{"formula": "tetragonal Mo2FeB2", "sg": "P4/mbm", "xc": "SevenNet-l3i5 (machine-learned potential)", "volume [Å³ per atom]": 11, "lab value": "volume 10.60 Å³/atom (diffraction)"}
{"formula": "C2H18CdN2O12S2", "sg": "P-1", "case": "+1.6% biaxial strain in the (001) plane", "xc": "PET-OMat-S+D3(BJ) (machine-learned potential)", "volume [Å³ per atom]": 9, "lab value": "unstrained C2H18CdN2O12S2 (P-1): volume 9.09 Å³/atom (293 K, diffraction)"}
{"formula": "monoclinic In5N2Sb3", "sg": "Cm", "xc": "PBEsol", "volume [Å³ per atom]": 25}
{"formula": "hexagonal Ta2VCo3", "sg": "P6_3/mmc", "xc": "r2SCAN", "volume [Å³ per atom]": 13}
{"formula": "triclinic C3H3P7S3", "sg": "P-1", "xc": "rev-vdW-DF2", "volume [Å³ per atom]": 17}
{"formula": "tetragonal Nb4Al3", "sg": "I4/mmm", "case": "under biaxial strain of -3% in the (001) plane", "xc": "PBEsol", "volume [Å³ per atom]": 16}
{"formula": "hexagonal Pd2Si", "sg": "P6_3/mmc", "case": "under 15 GPa", "xc": "PET-OMAD-S (machine-learned potential)", "volume [Å³ per atom]": 13, "lab value": "Pd2Si (P-62m) at ambient pressure: volume 13.94 Å³/atom (diffraction)"}
{"formula": "ScPb2TaO6", "sg": "P4/mbm", "xc": "SevenNet-0 (machine-learned potential)", "volume [Å³ per atom]": 14}
{"formula": "SiCl2F3I", "sg": "Cmce", "case": "at 0.5 GPa", "xc": "r2SCAN+D3(BJ)-ATM", "volume [Å³ per atom]": 22}
{"formula": "monoclinic AlSiTe3", "sg": "C2/m", "xc": "LDA", "volume [Å³ per atom]": 28}
{"formula": "orthorhombic FeCo3Ni4", "sg": "Immm", "xc": "r2SCAN", "volume [Å³ per atom]": 11}
{"formula": "trigonal In3PAs2", "sg": "P-3m1", "xc": "r2SCAN", "volume [Å³ per atom]": 22}
{"formula": "triclinic Au2HPSe4", "sg": "P1", "xc": "r2SCAN", "volume [Å³ per atom]": 26}
{"formula": "rhombohedral ZnTiH6", "sg": "R-3m", "xc": "PET-MAD-S 1.6 (machine-learned potential)", "volume [Å³ per atom]": 6}
{"formula": "IrSeBr", "sg": "Pmmn", "xc": "r2SCAN+D3(BJ)", "volume [Å³ per atom]": 23}
{"formula": "orthorhombic TiSiGe", "sg": "Amm2", "case": "under biaxial strain of -0.75% in the (010) plane", "xc": "CHGNet 0.3.0 (machine-learned potential)", "volume [Å³ per atom]": 15}
{"formula": "rhombohedral Pd2NiSn4", "sg": "R-3m", "case": "uniaxial strain ∥ [1-100]: +1.5%", "xc": "PBEsol", "volume [Å³ per atom]": 20}
{"formula": "Ta2CoIrSi2", "sg": "P-4m2", "xc": "r2SCAN", "volume [Å³ per atom]": 16}
{"formula": "SrNiPdSi", "sg": "P-6m2", "xc": "SOGGA", "volume [Å³ per atom]": 19}
{"formula": "tetragonal Rb3AlF6", "sg": "I4/mmm", "xc": "PET-MAD-S 1.6 (machine-learned potential)", "volume [Å³ per atom]": 18}
{"formula": "trigonal Sr5PbS6", "sg": "P-31m", "xc": "PBEsol", "volume [Å³ per atom]": 27}
{"formula": "orthorhombic PdGeS", "sg": "Pca2_1", "case": "under biaxial strain of +1.5% in the (010) plane", "xc": "PBEsol", "volume [Å³ per atom]": 17}
{"formula": "tetragonal Sc3CoPt2", "sg": "P4/mmm", "case": "under 4 GPa", "xc": "CHGNet 0.3.0 (machine-learned potential)", "remark": "doubtful: it relaxed to a cell whose proportions differ from the given one's by over 8%", "volume [Å³ per atom]": 17}
{"formula": "trigonal Mg2Cu", "sg": "P-3m1", "xc": "r2SCAN", "volume [Å³ per atom]": 18, "lab value": "Mg2Cu (Fddd): volume 18.22 Å³/atom (diffraction)"}
{"formula": "trigonal W2RuCo2Si4", "sg": "P3m1", "xc": "PET-OMat-S (machine-learned potential)", "volume [Å³ per atom]": 15}
{"formula": "cubic GdAg2In", "sg": "Fm-3m", "xc": "PBEsol", "volume [Å³ per atom]": 21, "lab value": "volume 21.12 Å³/atom (diffraction)"}
{"formula": "tetragonal HfSi5N8", "sg": "I-4", "case": "under biaxial strain of +2% in the (001) plane", "xc": "HSE06", "volume [Å³ per atom]": 11}
{"formula": "trigonal In6P3AsSb2", "sg": "P3m1", "xc": "r2SCAN+D4", "volume [Å³ per atom]": 29}
{"formula": "rhombohedral K2InBiI6", "sg": "R3", "xc": "r2SCAN", "volume [Å³ per atom]": 47}
{"formula": "cubic MnIrCoPb", "sg": "F-43m", "xc": "TPSS", "volume [Å³ per atom]": 15}
{"formula": "ZrTa2C3", "sg": "I4/mmm", "case": "+1.2% uniaxial strain along [100]", "xc": "PBEsol", "volume [Å³ per atom]": 12}
{"formula": "cubic TiRh7", "sg": "Fm-3m", "xc": "r2SCAN+SOC", "volume [Å³ per atom]": 14}